{"formula": "HfTiS4", "sg": "P-4m2", "xc": "GGA-PBE", "average volume per atom [Å^3/atom]": 19.5}
{"formula": "HfTi3Si4", "sg": "No. 6", "xc": "GGA-PBE", "average volume per atom [Å^3/atom]": 15.5}
{"formula": "LaNiZn", "sg": "No. 189", "xc": "SevenNet-0 (machine-learned potential)", "average volume per atom [Å^3/atom]": 19.9}
{"formula": "SiO2", "sg": "Ima2", "case": "-1.2% biaxial strain in the (001) plane", "xc": "non-SCC DFTB (tight binding)", "average volume per atom [Å^3/atom]": 16.3, "experiment": "unstrained SiO2 (P3221): volume 12.55 Å³/atom (diffraction)"}